DFT (r2SCAN) gives the (11-26) face of NbBa2TlO6 (R-3) (remark: may be polar) a γ_surf of 1.17 J m⁻².
HSE06, as a correction to r²SCAN+rVV10 gives the (010) face of TiPbO4 (Cmmm) (remark: the crystal distorts in a learned potential) an IP (HSE06) of 8.26 eV and an EA (HSE06, most stable surface) of 5.90 eV.
hybrid DFT (HSE06) gives HgO (P3121) a computed minimum vertical gap between the valence and conduction bands of 3.14 eV, a computed band gap with SOC of 3.02 eV, a theoretical density of 9.91 g/cm³ and an energy above the convex hull of competing phases of -276 meV per atom. When it is measured, the density is 11.14 g/cm³ (trigonal). When HgO (Pnma) is measured, the band gap is 1.9 eV (powder).
RPBE predicts that the (111) surface of NiGe2 (Fm-3m) has a RPBE-calculated carbon adsorption energy ΔE_C* of 3.81 eV, a CH3 adsorption energy (RPBE) of 0.71 eV and a ΔE(*C) − ΔE(*CH3) (GGA-RPBE) of 3.10 eV.
DFT (r2SCAN) gives SrTe2O7 (Imma) an E_f of -1.52 eV per atom.
HSE06+D3 predicts that Bi2TlB5O12 (Pnma) has a magnetic moment per atom of 0.00 μB per atom.
DFT (r2SCAN) predicts that β-pyrochlore W2CsO6 has a magnetic moment per atom of 0.11 μB per atom.
r²SCAN+U gives SrMn4P6O24 (R-3) (element: O) a surface V_O formation energy of -0.89 eV.
HSEsol predicts that HgCaO2 (R-3m) has a computed minimum vertical gap between the valence and conduction bands of 4.15 eV, a theoretical density of 6.73 g/cm³ and an energy above the convex hull of competing phases of -113 meV per atom.
r²SCAN, against HSE06's band edges gives H in an interstitial position in Nb2ZrO7 (C2/c) a donor energy level below the bottom of the conduction band of 0.56 eV, a min(ET − EV, EC − ET) for the deepest defect level of 0.56 eV and a H⁺ interstitial formation energy at the top of the valence band (chemical potential from H2 gas) of -2.59 eV.
hybrid DFT (HSE06) predicts that AlSm3S6 (Cmc21) (remark: 4f levels left out) has a computed minimum vertical gap between the valence and conduction bands of 3.04 eV.
hybrid DFT (HSE06) gives CrICl (Pmmn) a computed Eg of 3.22 eV.
DFT (r2SCAN) predicts that Sn2Pt4La7 (I4cm) has a volume of 28.6 A^3/atom.
the study of doping limits (r²SCAN, against HSE06's band edges) gives RuBiSe (P21/c) a Fermi-level limit for hole doping, measured upward from the top of the valence band of -0.16 eV and an n-type dopability limit below the conduction-band minimum (CBM) of -0.52 eV.
r²SCAN+rVV10 predicts that the (100) surface of RaHgTe2 (I4/mcm) has a γ_surf of 0.38 J m⁻².
DFT (r2SCAN) predicts that Al2CaLi4 (I4/mmm) has an E_f of -0.13 eV per atom.
DFT (r2SCAN) gives Cs2InCrF6 (Fm-3m) an E_f of -2.88 eV per atom.
hybrid DFT (HSE06) predicts that TiZrZn2N4 (Pc) has a volume of 11.4 A^3/atom.
r²SCAN+U gives MgInO2 (R-3m) a volume of 13.4 A^3/atom.
DFT (r2SCAN) gives IrBe4Al (F-43m) a magnetic moment per atom of 0.00 μB per atom.
derived from HSE06, and from the study of self-trapping (r²SCAN+rVV10, with the carrier's self-interaction removed), with any spin-orbit correction gives Cs2SH2Se (Pm) a computed bandgap with any SOC correction, minus the depth of the hole polaron level of 1.53 eV.
hybrid DFT (HSE06) gives V5O6 (C2/m) a volume of 10.1 A^3/atom.
DFT (r2SCAN) gives YGe6Te2 (R-3m) a theoretical density of 5.29 g/cm³, an energy above the convex hull of competing phases of 80 meV per atom, an E_coh per atom of 3.95 eV per atom and a total DOS at the Fermi energy of 0.09 per eV per atom.
DFT (r2SCAN) predicts that the (30-1) face of TiSi11N16 (Pm) (remark: may be polar) has a γ_surf of 2.28 J m⁻².
DFT (r2SCAN) gives GdSn2TaV8O28 (P21/c) a theoretical density of 3.44 g/cm³, an energy above the convex hull of competing phases of 12 meV per atom and an E_coh per atom of 5.94 eV per atom.
DFT (r2SCAN) predicts that the (20-1) surface of Nb6Si2O11 (C2/m) has a γ_surf of 1.05 J m⁻².
DFT (r2SCAN) gives the (010) face of B2AsP (Pna21) a γ_surf of 1.52 J m⁻².
r²SCAN+rVV10 gives the (11-1) surface of ScSbO4 (P21/c) an IE (semilocal DFT) of 7.98 eV and a χ (semilocal DFT) of 4.96 eV.
r²SCAN+rVV10 gives VCuKRbSe4 (C2) a G-modulus of 9 GPa and a Young's modulus of 25 GPa.
r²SCAN+rVV10 gives HfTe4 (Cccm) an E_f of -0.50 eV per atom.
r²SCAN+rVV10 gives Ta4Si2Te5S3 (P1) a G-modulus of 29 GPa and a Young's modulus of 73 GPa.
DFT (r2SCAN) predicts that V10Sc10C19 (R-3m) has an energy above the convex hull of competing phases of 70 meV per atom and a total DOS at the Fermi energy of 0.35 per eV per atom.